Compound, Space group, Case, Method, Remark, Result, observed
cubic TlIrHfMg, F-43m, -, PBEsol+D3(BJ)-ATM, doubtful, "average electronic part of the relative permittivity 21.06; n_avg (long-wavelength limit, mean over directions) 4.589", -
rhombohedral LiSbTe2, R-3m, -, PBEsol, doubtful, "average electronic part of the relative permittivity 20.75; n_avg (long-wavelength limit, mean over directions) 4.555", -
trigonal MoAl2Sr3O9, P-3m1, -, r2SCAN, -, "average electronic part of the relative permittivity 4.595; n_avg (long-wavelength limit, mean over directions) 2.143", -
cubic CdSrNa2Cl6, Fm-3m, -, AK13, -, "average electronic part of the relative permittivity 2.185; n_avg (long-wavelength limit, mean over directions) 1.478; extraordinary minus ordinary refractive index 0.000", -
rhombohedral BiCu2CsCl6, R-3, P = 1.5 GPa, r2SCAN, -, "average electronic part of the relative permittivity 3.416; n_avg (long-wavelength limit, mean over directions) 1.848; extraordinary minus ordinary refractive index -0.290", -
cubic InAuHf, F-43m, -, PBEsol, doubtful, "average electronic part of the relative permittivity 21.58; n_avg (long-wavelength limit, mean over directions) 4.645", -
CsCdAs, C2/m, -, r2SCAN, doubtful, "average electronic part of the relative permittivity 7.040; n_avg (long-wavelength limit, mean over directions) 2.653", -
CdZn5SSe5, Pm, -, r²SCAN+D4, -, "average electronic part of the relative permittivity 6.288; n_avg (long-wavelength limit, mean over directions) 2.508", -
monoclinic AlIn2ScO6, C2/m, -, PBEsol, -, "average electronic part of the relative permittivity 4.953; n_avg (long-wavelength limit, mean over directions) 2.226", -
trigonal TlBaO6I, P312, -, LDA, -, "average electronic part of the relative permittivity 3.795; n_avg (long-wavelength limit, mean over directions) 1.948", -
rhombohedral Ag3K3P2, R-3m, at the lattice parameters of K3Ag3As2, PBEsol, doubtful, "average electronic part of the relative permittivity 7.820; n_avg (long-wavelength limit, mean over directions) 2.796", -
triclinic GaPS2Se2, P1, -, r²SCAN+D3(BJ)-ATM, -, "average electronic part of the relative permittivity 5.771; n_avg (long-wavelength limit, mean over directions) 2.402", -
orthorhombic MgSr2P2, Cmc21, -, PBEsol, -, "average electronic part of the relative permittivity 8.060; n_avg (long-wavelength limit, mean over directions) 2.839", -
monoclinic Ca2Sr2SiGeO8, C2, -, PBEsol, -, "average electronic part of the relative permittivity 3.258; n_avg (long-wavelength limit, mean over directions) 1.805", -
NaRbBi2Se4, C2, on the lattice of NaRbBi2S4, r2SCAN, doubtful, "average electronic part of the relative permittivity 8.083; n_avg (long-wavelength limit, mean over directions) 2.843", -
cubic TaKO3, Pm-3m, -, LDA, -, "average electronic part of the relative permittivity 5.471; n_avg (long-wavelength limit, mean over directions) 2.339; extraordinary minus ordinary refractive index 0.000", "electronic permittivity 4.592, refractive index 2.152 (single crystal, refractive index at 1539 nm)"
monoclinic ScB3N4, Pm, -, AM05, doubtful, "average electronic part of the relative permittivity 7.215; n_avg (long-wavelength limit, mean over directions) 2.686", -
ZnTe, -, +1.5% [001]/[110] shear strain, PBEsol, doubtful, "average electronic part of the relative permittivity 9.105; n_avg (long-wavelength limit, mean over directions) 3.018", "unstrained ZnTe (cubic, F-43m): electronic permittivity 7.3 (300 K), refractive index 2.99 (at 633 nm)"
monoclinic MgLiCsO2, C2/m, -, r2SCAN, -, "average electronic part of the relative permittivity 3.251; n_avg (long-wavelength limit, mean over directions) 1.803", -
Ba2Mg2SeS3, Pmm2, -, PBEsol, -, "average electronic part of the relative permittivity 5.384; n_avg (long-wavelength limit, mean over directions) 2.320", -
LiKSO4, I-4, -, LDA, -, "average electronic part of the relative permittivity 2.122; n_avg (long-wavelength limit, mean over directions) 1.457; extraordinary minus ordinary refractive index -0.005", "LiKSO4 (II, P63): size of the birefringence 0.0006 (at 546.1 nm); LiKSO4 (P63): refractive index 1.4762 (single crystal, at 486 nm, along c)"
PbSn2ZnS4, Cm, -, r2SCAN, -, "average electronic part of the relative permittivity 8.886; n_avg (long-wavelength limit, mean over directions) 2.981", -
triclinic AuSbS2, P-1, -, PBEsol, doubtful, "average electronic part of the relative permittivity 10.45; n_avg (long-wavelength limit, mean over directions) 3.232", -
rhombohedral SnBaO3, R-3c, -, r2SCAN, -, "average electronic part of the relative permittivity 4.349; n_avg (long-wavelength limit, mean over directions) 2.085", "SnBaO3 (Pm-3m): electronic permittivity 3.3 (single crystal, 298 K, flux-grown); SnBaO3 (cubic perovskite, Pm-3m): refractive index 2.2 (single crystal, at 400 nm)"
Al2TaNbO8, Immm, -, PBEsol, -, "average electronic part of the relative permittivity 4.918; n_avg (long-wavelength limit, mean over directions) 2.218", -
rhombohedral InTe, R-3m, -, r²SCAN+D3(BJ), doubtful, "average electronic part of the relative permittivity 8.450; κl,avg (300 K) 5.374 W/mK; lattice thermal conductivity perpendicular to the c axis at 300 K 7.430 W/mK; lattice thermal conductivity κL along c at 300 K 1.260 W/mK; Tr(κL)/3 at 300 K with zero isotopic mass variance 5.449 W/mK; n_avg (long-wavelength limit, mean over directions) 2.907", "InTe (I4/mcm): thermal conductivity 1 W/(m K) (300 K), thermal conductivity 0.5 W/(m K) (300 K, lattice part, approximate), thermal conductivity 1.2 W/(m K) (single crystal, along c, 300 K, less the electrons' part, PPMS thermal transport option)"
monoclinic Sc3YO8, Cm, -1.6% biaxial strain parallel to (010), r²SCAN+D3(BJ)-ATM, -, "average electronic part of the relative permittivity 4.341; n_avg (long-wavelength limit, mean over directions) 2.083", -
monoclinic Hf3Ca2O8, C2/m, -, LDA, -, "average electronic part of the relative permittivity 3.873; n_avg (long-wavelength limit, mean over directions) 1.968", -
monoclinic In2SrO4, P21/m, -, AK13, -, "average electronic part of the relative permittivity 3.523; n_avg (long-wavelength limit, mean over directions) 1.877", -
orthorhombic TaLaO4, Cmc21, -3.6% biaxial strain parallel to (010), r²SCAN+D3(BJ)-ATM, -, "average electronic part of the relative permittivity 4.661; n_avg (long-wavelength limit, mean over directions) 2.159", "unstrained TaLaO4 (monoclinic P21/c): electronic permittivity 4.63 (ceramic, 300 K, infrared reflectivity fit)"
orthorhombic Au4K2Rb4BrCl, Imm2, -, PBEsol, doubtful, "average electronic part of the relative permittivity 4.990; n_avg (long-wavelength limit, mean over directions) 2.234", -
InTaO4, I41/a, -, PBEsol, -, "average electronic part of the relative permittivity 5.288; n_avg (long-wavelength limit, mean over directions) 2.300; extraordinary minus ordinary refractive index -0.103", -